Simulation summary

With DFT-PBEsol, we obtain for Ir7Ru9 (P3m1, no. 156) a second-order elastic constant C33 of 696.1 GPa, a second-order elastic constant C44 of 130.4 GPa and a ν_VRH of 0.293.

With DFT-PBEsol, we obtain for AlMg2NaSe4 (I-42m, no. 121) a second-order elastic constant C33 of 34.76 GPa, a second-order elastic constant C44 of 20.56 GPa, a ν_VRH of 0.366, a speed of sound (longitudinal, polycrystalline) of 4.038 km/s, an aggregate shear-wave velocity V_S of 1.858 km/s and a Debye temperature derived from elastic moduli of 210.1 K.

With rVV10, we obtain for Sn2ZrS6 (P-31m, no. 162) a second-order elastic constant C33 of 33.15 GPa, a second-order elastic constant C44 of 7.90 GPa and a ν_VRH of 0.284.

Calculations on Cu3Pt5 (R-3m, no. 166) with DFT-PBEsol yield a second-order elastic constant C33 of 385.7 GPa, a second-order elastic constant C44 of 67.93 GPa and a ν_VRH of 0.339.

With DFT-PBEsol, we obtain for Sc2BaS3 (P-3m1, no. 164) a second-order elastic constant C33 of 135.7 GPa, a second-order elastic constant C44 of 68.07 GPa, a ν_VRH of 0.261, a speed of sound (longitudinal, polycrystalline) of 5.783 km/s, an aggregate shear-wave velocity V_S of 3.291 km/s and a Debye temperature derived from elastic moduli of 397.1 K.

Calculations on Cs2GeBr4ClI (I4mm) with DFT-PBEsol yield a second-order elastic constant C33 of 15.79 GPa, a second-order elastic constant C44 of 8.12 GPa, a maximum zone-centre vibrational frequency of the computational cell of 285.6 cm⁻¹, an excess enthalpy over a mechanical mixture of I4mm Cs2GeCl5I and I4mm Cs2GeBr5I of 1.450 meV atom⁻¹, a ν_VRH of 0.267 and a speed of sound (longitudinal, polycrystalline) of 2.090 km/s.

Calculations on In2AuBaSi (I4mm, no. 107) with DFT-PBEsol yield a second-order elastic constant C33 of 103.5 GPa, a second-order elastic constant C44 of 38.90 GPa, a ν_VRH of 0.296, a speed of sound (longitudinal, polycrystalline) of 3.546 km/s, an aggregate shear-wave velocity V_S of 1.908 km/s and a Debye temperature derived from elastic moduli of 218.6 K.

With DFT-PBEsol, we obtain for SnAuNi2 (I4/mmm, no. 139) a second-order elastic constant C33 of 203.4 GPa, a second-order elastic constant C44 of 79.43 GPa and a ν_VRH of 0.382.

With DFT-r2SCAN, we obtain for Au5Y3 (P-62m, no. 189) a second-order elastic constant C33 of 132.4 GPa, a second-order elastic constant C44 of 34.98 GPa, a ν_VRH of 0.347, a speed of sound (longitudinal, polycrystalline) of 3.524 km/s, an aggregate shear-wave velocity V_S of 1.706 km/s and a Debye temperature derived from elastic moduli of 203.3 K.

With DFT-PBEsol, we obtain for Al2CuAg2 (R-3m, no. 166) a second-order elastic constant C33 of 215.4 GPa, a second-order elastic constant C44 of 32.21 GPa, a ν_VRH of 0.368, a speed of sound (longitudinal, polycrystalline) of 4.665 km/s, an aggregate shear-wave velocity V_S of 2.131 km/s and a Debye temperature derived from elastic moduli of 288.9 K.

With DFT-PBEsol, we obtain for Al6Cu3Ni (P3m1, no. 156) a second-order elastic constant C33 of 272.1 GPa, a second-order elastic constant C44 of 63.93 GPa, a ν_VRH of 0.259, a speed of sound (longitudinal, polycrystalline) of 6.692 km/s, an aggregate shear-wave velocity V_S of 3.818 km/s and a Debye temperature derived from elastic moduli of 521.3 K.

Calculations on Sn2NiPd9 (P4/mmm, no. 123) with DFT-r2SCAN (remark: not the ground state; doubtful) yield a second-order elastic constant C33 of 211.2 GPa, a second-order elastic constant C44 of 75.78 GPa and a ν_VRH of 0.376.

Calculations on NiPt4Sr2Ge3 (P-4m2, no. 115) with DFT-PBEsol yield a second-order elastic constant C33 of 167.8 GPa, a second-order elastic constant C44 of 40.41 GPa and a ν_VRH of 0.409.

Calculations on Cu2Ni7La3 (C2/m, no. 12) with DFT-PBEsol (remark: doubtful: it relaxed to a cell whose proportions differ from the given one's by over 8%) yield a second-order elastic constant C33 of 200.1 GPa, a second-order elastic constant C44 of 35.54 GPa, a ν_VRH of 0.357, a speed of sound (longitudinal, polycrystalline) of 4.518 km/s, an aggregate shear-wave velocity V_S of 2.128 km/s and a Debye temperature derived from elastic moduli of 289.6 K.

Calculations on CaMgBi (I4/mmm) with DFT-PBEsol yield a second-order elastic constant C33 of 84.51 GPa, a second-order elastic constant C44 of 19.14 GPa, a ν_VRH of 0.241, a speed of sound (longitudinal, polycrystalline) of 3.696 km/s, an aggregate shear-wave velocity V_S of 2.160 km/s and a Debye temperature derived from elastic moduli of 236.1 K.

With DFT-PBEsol, we obtain for Mg3Y3AgZn2 (P-62m) a second-order elastic constant C33 of 70.75 GPa, a second-order elastic constant C44 of 48.98 GPa, a ν_VRH of 0.310, a speed of sound (longitudinal, polycrystalline) of 4.495 km/s, an aggregate shear-wave velocity V_S of 2.360 km/s and a Debye temperature derived from elastic moduli of 279.4 K.

With DFT-PBEsol, we obtain for Ti2YS4I (P4/mmm, no. 123) a second-order elastic constant C33 of 86.49 GPa, a second-order elastic constant C44 of 14.92 GPa, a ν_VRH of 0.292, a speed of sound (longitudinal, polycrystalline) of 5.318 km/s, an aggregate shear-wave velocity V_S of 2.885 km/s and a Debye temperature derived from elastic moduli of 329.9 K.

With DFT-PBEsol, we obtain for Pd2RhY3Mg3 (P-62m, no. 189) a second-order elastic constant C33 of 100.8 GPa, a second-order elastic constant C44 of 35.57 GPa, a ν_VRH of 0.353, a speed of sound (longitudinal, polycrystalline) of 4.455 km/s, an aggregate shear-wave velocity V_S of 2.124 km/s and a Debye temperature derived from elastic moduli of 258.7 K.

Calculations on Ni5AsTe2 (I4/mmm) with rVV10 yield a second-order elastic constant C33 of 64.88 GPa, a second-order elastic constant C44 of 30.02 GPa and a ν_VRH of 0.314.

Calculations on Hf2CS (R3m) with DFT-PBEsol yield a second-order elastic constant C33 of 360.7 GPa, a second-order elastic constant C44 of 158.5 GPa and a ν_VRH of 0.208.

Calculations on CuRh3 (I4/mmm, no. 139) with DFT-PBEsol yield a second-order elastic constant C33 of 357.4 GPa, a second-order elastic constant C44 of 140.6 GPa, a ν_VRH of 0.312, a speed of sound (longitudinal, polycrystalline) of 5.857 km/s, an aggregate shear-wave velocity V_S of 3.059 km/s and a Debye temperature derived from elastic moduli of 432.4 K.

Calculations on Sc2Y3Sb3 (P6_3/mcm, no. 193) with DFT-PBEsol yield a second-order elastic constant C33 of 148.2 GPa, a second-order elastic constant C44 of 41.51 GPa and a ν_VRH of 0.250.

Calculations on Sn2GeBr6 (P-31m, no. 162) with r2SCAN+rVV10 yield a second-order elastic constant C33 of 20.97 GPa, a second-order elastic constant C44 of 6.07 GPa and a ν_VRH of 0.309.

Calculations on HgMoIr2 (P4/mmm) with DFT-r2SCAN yield a second-order elastic constant C33 of 305.2 GPa, a second-order elastic constant C44 of 70.60 GPa, a ν_VRH of 0.324, a speed of sound (longitudinal, polycrystalline) of 4.411 km/s, an aggregate shear-wave velocity V_S of 2.251 km/s and a Debye temperature derived from elastic moduli of 298.4 K.

Calculations on Sc2TeSe (R3m, no. 160) with DFT-HSE06 yield a second-order elastic constant C33 of 147.4 GPa, a second-order elastic constant C44 of 58.59 GPa and a ν_VRH of 0.253.

With DFT-PBEsol, we obtain for NiTa (P4/nmm, no. 129) a second-order elastic constant C33 of 343.4 GPa, a second-order elastic constant C44 of 110.6 GPa, a ν_VRH of 0.332, a speed of sound (longitudinal, polycrystalline) of 4.953 km/s, an aggregate shear-wave velocity V_S of 2.484 km/s and a Debye temperature derived from elastic moduli of 343.6 K.

Calculations on VW3Cr4 (P4/mmm) with DFT-PBEsol yield a second-order elastic constant C33 of 521.2 GPa, a second-order elastic constant C44 of 96.71 GPa, a ν_VRH of 0.310, a speed of sound (longitudinal, polycrystalline) of 5.927 km/s, an aggregate shear-wave velocity V_S of 3.113 km/s and a Debye temperature derived from elastic moduli of 439.7 K.

With DFT-PBEsol, we obtain for WC-type VN (P-6m2) a second-order elastic constant C33 of 954.4 GPa, a second-order elastic constant C44 of 298.2 GPa, a ν_VRH of 0.192, a speed of sound (longitudinal, polycrystalline) of 10.68 km/s, an aggregate shear-wave velocity V_S of 6.596 km/s and a Debye temperature derived from elastic moduli of 1068 K. In experiments on VN (Fm-3m), the Poisson's ratio is 0.256 (film, VRH average of measured elastic constants). In experiments on VN (NaCl type, Fm-3m), the Debye temperature is 527 K (298 K, diffraction, X-ray Debye-Waller factors).

With DFT-PBEsol, we obtain for Ga3RhLa (I4mm, no. 107) a second-order elastic constant C33 of 143.2 GPa, a second-order elastic constant C44 of 34.01 GPa, a ν_VRH of 0.356, a speed of sound (longitudinal, polycrystalline) of 4.178 km/s, an aggregate shear-wave velocity V_S of 1.977 km/s and a Debye temperature derived from elastic moduli of 247.0 K.

Calculations on Ti3Nb3GeSi2 (P-62m) with DFT-PBEsol yield a second-order elastic constant C33 of 247.2 GPa, a second-order elastic constant C44 of 106.4 GPa, a ν_VRH of 0.288, a speed of sound (longitudinal, polycrystalline) of 6.750 km/s, an aggregate shear-wave velocity V_S of 3.685 km/s and a Debye temperature derived from elastic moduli of 488.3 K.

With DFT-PBEsol, we obtain for Ir2ZrHfSb2 (P-42m, no. 111) a second-order elastic constant C33 of 238.9 GPa, a second-order elastic constant C44 of 62.07 GPa, a maximum zone-centre vibrational frequency of the computational cell of 233.1 cm⁻¹, an excess enthalpy over a mechanical mixture of P-42m HfIrSb and P-42m ZrIrSb of -5.583 meV atom⁻¹, a ν_VRH of 0.314 and a speed of sound (longitudinal, polycrystalline) of 4.522 km/s.

With DFT-PBEsol, we obtain for Hf2VGe2 (P4/mbm) a second-order elastic constant C33 of 245.7 GPa, a second-order elastic constant C44 of 128.0 GPa, a maximum zone-centre vibrational frequency of the computational cell of 290.5 cm⁻¹, a ν_VRH of 0.241, a speed of sound (longitudinal, polycrystalline) of 5.161 km/s and an aggregate shear-wave velocity V_S of 3.016 km/s.